compound & space group & system & functional & result & measured \\
\hline
AgGaSe2O8 & C2/m & - & HSE12s & calculated E_g (direct) 4.179 eV & - \\
Sc4GeO8 & C2/m & at the lattice parameters of Ga4GeO8 & HSE06 & calculated E_g (direct) 5.546 eV & - \\
Ba2CaV2O8 & R-3m & - & HSE06 & calculated E_g (direct) 5.648 eV & - \\
In3GaAs4 & P-4m2 & +0.75% biaxial strain in the (110) plane & TASK & calculated E_g (direct) 0.605 eV & unstrained In3GaAs4 (alloy, F-43m): band gap = 0.57 eV (13 K, photoluminescence) \\
Rb2Li4PSb & Pmm2 & at the lattice parameters of Cs2Li4PSb & HISS+SOC & calculated E_g (direct) 1.090 eV & - \\
MgLu2SiO6 & R-3 & - & AM05 & calculated E_g (direct) 5.163 eV & - \\
AgAlSnS4 & I-4 & (001) biaxial strain, ε = -0.8% & GLLB-SC & calculated E_g (direct) 3.243 eV & - \\
rock-salt CdS & Fm-3m & - & SCAN0 & calculated E_g (direct) 3.768 eV & CdS (P63mc): band gap = 2.58 eV (at 1.3 K) \\
LiAlS2 & I-42d & - & DD-PBE0 & calculated E_g (direct) 5.292 eV & - \\
RbHS & Cmcm & - & BEEF-vdW & calculated E_g (direct) 3.116 eV & - \\
GaAl2As2Sb & Pm & - & PBEsol+SOC & calculated E_g (direct) 0.622 eV & - \\
Ga2AlInAs3Sb & Cm & +2% biaxial strain in the (100) plane, other dimensions held & evGW0@r²SCAN & calculated E_g (direct) 0.746 eV & - \\
Ge3S5Se & Cm & +3% biaxial strain in the (001) plane & HSE06 & calculated E_g (direct) 1.020 eV & - \\
ordered RuGe0.25Si0.75 & R3 & - & HISS & calculated E_g (direct) 1.057 eV & - \\
zinc-blende BP & F-43m & -3.6% biaxial strain in (111), no Poisson relaxation & GW (G0W0 from PBE) & calculated E_g (direct) 3.737 eV & BP (F-43m): smallest direct gap = 4.25 eV (film, photo- and electroreflectance) \\
ordered Al1.5In0.5S3 & R3 & at the lattice parameters of Sc3InS6 & HSE06 & calculated E_g (direct) 2.002 eV & - \\
β-SrCN2 & R-3m & - & r²SCAN0 & calculated E_g (direct) 6.241 eV & - \\
RbBiO2 & C2/c & - & HSE06 & calculated E_g (direct) 3.018 eV & - \\
Pb4SSe2Te & R3m & -1.5% biaxial strain in the (11-20) plane & HSE06 & calculated E_g (direct) 0.814 eV; strain-induced change in total energy 4.108 meV per atom; average of the two in-plane principal stresses (tension taken as positive) -1.506 GPa & - \\
CaO2 & Immm & - & HSE06 & calculated E_g (direct) 4.589 eV & - \\
MgBi4O8 & P-1 & (001) biaxial strain, ε = +2% & evGW0@r²SCAN & calculated E_g (direct) 2.357 eV & - \\
α-Zn2V2O7 & - & [010], [100] shear strain component = +2.25% & HISS & calculated E_g (direct) 4.793 eV & - \\
InAlN2 & Pmn21 & +1.6% uniaxial strain along [010] & DD-r²SCANH & calculated E_g (direct) 2.432 eV & Al0.5In0.5N (alloy, wurtzite, P63mc): optical gap = 2.56 eV (film, sputtered on sapphire, degenerate n-type 10^20-10^21 cm-3, Burstein-Moss shifted) \\
Ga5Al3N8 & P3m1 & - & mBEEF & calculated E_g (direct) 2.916 eV & - \\